Calculated properties

| compound | space group | system | functional | result | expt. |
|---|---|---|---|---|---|
| corundum-type O$_3$Ti$_2$ | R$\bar{3}$c | +1.5% uniaxial strain along [0001] | GGA-PBE | average volume per atom 11 A^3/atom | unstrained O3Ti2 (R-3c): volume = 10.53 Å³/atom (diffraction) |
| CdI$_2$ | P4$_2$/nmc | - | MACE-MPA-0+D3(BJ) (machine-learned potential) | isotropic shear modulus μ (Hill approximation) 6.31 GPa; Hill-averaged Young's modulus 16.21 GPa; single-crystal elastic constant C11 28.47 GPa; single-crystal elastic constant C12 2.43 GPa; single-crystal elastic constant C13 9.10 GPa; single-crystal elastic constant C33 15.96 GPa | CdI2 (CdI2 type, P-3m1): shear modulus = 8.51 GPa (298 K, Hill average of single-crystal elastic constants, Brillouin scattering) |